First-principles data

## MoGe (P4/nmm, #129)
GGA-PBEsol results
density of states within about 0.2 eV of the Fermi level: 0.307 states/eV per atom
mean Fermi velocity: 4.422 10⁵ m/s
Drude plasma energy (mean over directions): 3.470 eV
Drude plasma energy (in the basal plane): 3.626 eV
resistivity times mean free path, ρλ (mean over directions): 22.24 10⁻¹⁶ Ω m²
resistivity times mean free path, ρλ (in the basal plane): 20.19 10⁻¹⁶ Ω m²

## MgCd2Hg2O5 (P1)
PBEsol+D3(BJ) results
calculated band gap: 0.00 eV

## CuGa3Sb2Te2 (P-4m2, #115)
r²SCAN results
lowest optical phonon at the zone centre (negative if imaginary): 49.08 cm⁻¹

## V6IrAu (Pm-3, #200)
r²SCAN results
energy of formation: -0.31 eV/atom

## Ti2Nb2C3 (I4/mmm, #139)
r²SCAN results
density of states within about 0.2 eV of the Fermi level: 0.566 states/eV per atom

## Ba5Sb2OSe (P4/mmm, #123)
GGA-PBEsol results
elastic constant C13: 20.53 GPa
elastic constant C33: 70.86 GPa
elastic constant C44: 17.05 GPa
Poisson's ratio (Hill average): 0.262
longitudinal speed of sound in a polycrystal: 3.537 km/s
transverse speed of sound in a polycrystal: 2.010 km/s

## Zr2CO (R-3m, #166), uniaxial strain ∥ [0001]: +1%, transverse dimensions constant
LDA results
density of states within about 0.2 eV of the Fermi level: 0.303 states/eV per atom
mean Fermi velocity: 6.430 10⁵ m/s

## CaCdAsH (P6_3mc, #186), using the CaCdPH cell parameters
PBEsol+D3(BJ)-ATM results
lowest optical phonon at the zone centre (negative if imaginary): 68.88 cm⁻¹
mean electronic relative permittivity: 9.712
long-wavelength refractive index (mean over directions): 3.116

## TiPd7 (I4/mmm, #139), +2.4% biaxial strain in (100), no Poisson relaxation
r²SCAN results
mean distance to the nearest neighbour: 2.750 Å
shortest distance from Ti to its first shell of neighbours: 2.730 Å
longest distance from Ti to its first shell of neighbours: 2.793 Å

## CsOsF6 (R-3), -1.5% uniaxial strain along [1-100]
r²SCAN results
largest spin moment on one atom: 1.674 μB
energy relative to the unstrained cell: 0.356 meV/atom
uniaxial stress, positive in tension: -0.456 GPa

## c-BAs
AM05 results
volume: 13.6 Å³/atom
experiment: volume = 13.63 Å³/atom (diffraction)

## InAl3P2Sb2 (Cm), +1% biaxial strain in the (001) plane
r2SCAN+SOC results
energy relative to the unstrained cell: 1.873 meV/atom
mean in-plane stress, positive in tension: 1.151 GPa

## tungstenite (WS2) (P6_3/mmc, #194), uniaxial strain ∥ [1-100]: -4.5%, transverse dimensions constant
rev-vdW-DF2 results
energy relative to the unstrained cell: 31.05 meV/atom
uniaxial stress, positive in tension: -12.68 GPa

## MoTa2W3 (P4/mmm, #123)
r2SCAN+SOC results
density of states within about 0.2 eV of the Fermi level: 0.409 states/eV per atom

## A15 Mo3Al
LDA results
density of states within about 0.4 eV of the Fermi level: 0.421 states/eV per atom

## Ca2Pd3Ag (R-3m, #166)
HSE results
volume: 19.8 Å³/atom

## HfSnSe2Te2 (C2/m, #12)
GGA-PBEsol results
lowest optical phonon at the zone centre (negative if imaginary): 31.67 cm⁻¹

## KCdSbCl6 (P312, #149), -3% isotropic strain within the (0001) plane
HISS+SOC results
lowest optical phonon at the zone centre (negative if imaginary): 28.93 cm⁻¹

## Rb2ScInBr6 (R-3, #148)
optPBE-vdW results
lowest optical phonon at the zone centre (negative if imaginary): 23.49 cm⁻¹

## Mg3Al2O6 (R3m, #160)
LDA results
calculated smallest direct gap: 3.583 eV

## Fr2MnI2Cl4 (I4/mmm, #139)
MGGAC results
largest spin moment on one atom: 3.406 μB

## Cd3SSeTe (Cm, #8)
r²SCAN results
mean electron mass: 0.11 m_e

## Ca2IrZn6 (P-3m1, #164)
SOGGA results
calculated band gap: 0.00 eV

## Al2CoRh3Ni2 (Fmmm)
PET-OMat-S (machine-learned potential) results
energy of formation: -0.43 eV/atom

## Be2HgZnS4 (Cm, #8), using the Be2HgZnSe4 cell parameters
SevenNet-l3i5 (machine-learned potential) results
remark: without LO-TO splitting
top optical phonon: 602 cm-1

## Ti2NbSb (P4/mmm, #123)
GGA-PBEsol results
remark: without LO-TO splitting
top optical phonon: 257 cm-1

## RuAu3 (Pm-3m)
BEEF-vdW results
lowest optical phonon at the zone centre (negative if imaginary): 79.18 cm⁻¹

## SrAuP (P-6m2, #187)
GGA-PBEsol results
volume: 22.6 Å³/atom

## Hg2GeSiAs4 (I-4)
mBEEF results
volume: 24.5 Å³/atom

## Hf2TiSe3Te3 (P3m1, #156), +1.5% uniaxial deformation along [11-20]
HSE06+D3(BJ) results
volume: 25.1 Å³/atom

## CoNi5 (Cmmm, #65)
r²SCAN results
calculated band gap: 0.00 eV

## Sc2Pd4ZnGa (P4/mmm, #123)
WC results
density of states within about 0.2 eV of the Fermi level: 0.546 states/eV per atom